the (010) Ti₃HfN₄ surface [C2/m, #12] (4.6 Å film) was studied in DFT-PBE, where its WF equals 3.29 eV.

Within HSE06@PBE, a sheet of BiSb3S3Te3 [Cm] (1 layer) (remark: doubtful) is found to have an ionisation energy of 5.96 eV.

Within DFT (LDA), TaAg₂CuS₂Te₂ [Cmm2, #35] (remark: doubtful) is found to have an average electron effective mass of 1.10 m0.

Within DFT (LDA), the (110) θ-Al₂O₃ surface (11.3 Å film) is found to have an electron affinity χ of 3.04 eV. Measurements on Al2O3 (phase not stated) find an electron affinity of 1 eV.

Within DFT (LDA), the (111) Ni surface (12.2 Å film) (remark: doubtful: it includes the strain energy of another functional's geometry) is found to have a surface energy of 2.48 J/m². Experimentally, Ni (Fm-3m) has a mean surface energy of 2.28 J/m² (solid-vapor surface).

Within DFT-PBE, Cd3SeTe2 [Imm2] is found to have a calculated VBM–CBM gap of 0.61 eV.

HfO₂ [P4₂/nmc, #137] (under +0.75% of biaxial strain in the (001) plane) was studied in DFT-HSE06, where its calculated largest energy gap near the Fermi level equals 6.200 eV and its calculated energy gap between occupied and unoccupied states equals 6.200 eV. In the lab, unstrained HfO2 (P21/c) shows a band gap of 5.9 eV.

Within r2SCAN+rVV10, Ta substituting for W (site 2 of 2) in NbW2ReS8 [Pmm2] (1 in 4) (remark: doubtful: it includes the strain energy of another functional's geometry) is found to have a substitution energy E_sub of -0.85 eV.